First-principles data

DFT-PBEsol run on SrBiO2Cl in Cmcm, (100) surface, 5.7 Å film finished: VBM depth below vacuum = 6.11 eV
DFT-PBEsol run on rhombohedral NbTaLi2O6 in R3 finished: calculated energy gap = 3.42 eV
DFT-PBE run on tetragonal GeSi2 in I-4m2, v_Si⁰ (next to 4 Ge), 30-atom cell finished: calculated energy gap between occupied and unoccupied states = 0.000 eV
DFT (LDA) run on Pt2GeSi, slab model of the (100) surface, about 7 Å thick (on the ordered crystal's own axes) finished: lattice parameter a = 5.669 Å, lattice parameter b = 5.965 Å, mean distance to the closest neighbouring atom = 2.390 Å, thickness excluding van der Waals radii = 5.758 Å
PET-OMat-S (machine-learned potential) run on tetragonal SnHf2SiO8 in I-4m2, v_Si⁰, 48-atom cell, from the pure elements finished: ΔE_f = 13.41 eV
HSE06@PBE run on Ga4As3P in P-43m finished: calculated largest gap near E_F = 1.580 eV, calculated energy gap between occupied and unoccupied states = 1.580 eV; vs experiment: Ga4As3P (alloy, F-43m): band gap = 1.72 eV (film, photoluminescence)
MACE-MPA-0 (machine-learned potential) run on rhombohedral AlGaO3 in R3c finished: bulk modulus B = 219 GPa
DFT-r2SCAN run on Sr2TiMoO6 in I4/m, Fe substituting for Ti, 1 in 4 finished: electronic density of states near the Fermi level (within about 0.4 eV) = 0.262 states/eV per atom, spin polarization around the Fermi energy = 50.88 %, highest spin magnetic moment among all atomic sites = 3.625 μB
DFT-PBE run on monoclinic NiRuGe2 in P21/m, (0 0 1) facet, 12.6 Å film finished: electron work function = 4.51 eV
DFT-PBEsol run on cubic tin ditelluride (SnTe2) in Pa-3, (0 0 1) facet, 7.5 Å film finished: γ_surf = 0.12 J/m2
DFT (LDA) run on orthorhombic CoSc3C4 in Immm, (1 0 0) facet, 3.4 Å film finished: electron work function = 2.94 eV
DFT-PBE run on cubic Mo4TaY in F-43m finished: electronic density of states near the Fermi level (within about 0.4 eV) = 0.636 states/eV per atom
DFT-r2SCAN run on hexagonal GaTi2As3 in P-6m2, Ge_As (next to 3 Ga and 3 Ti), 1 in 12 finished: lattice parameter a = 3.763 Å, cell parameter along the c axis = 8.985 Å, mean dopant–neighbour distance over the 6 closest atoms = 2.549 Å, per-atom volume change ΔV/V_0 = -5.493 %
DFT (LDA) run on orthorhombic GeSi2N4 in Imma, v_Ge⁰, 56-atom cell, from the pure elements (remark: doubtful: it includes the strain energy of another functional's geometry) finished: ΔE_f = 7.67 eV
vdW-DF2 run on trigonal W2S3Se in P3m1, v_Se⁰, 24-atom cell, from the pure elements (remark: doubtful: it includes the strain energy of another functional's geometry) finished: ΔE_f = 1.01 eV
revPBE run on tetragonal NiCoSi4 in P4/mmm (remark: doubtful: it includes the strain energy of another functional's geometry) finished: E_f = -0.35 eV atom⁻¹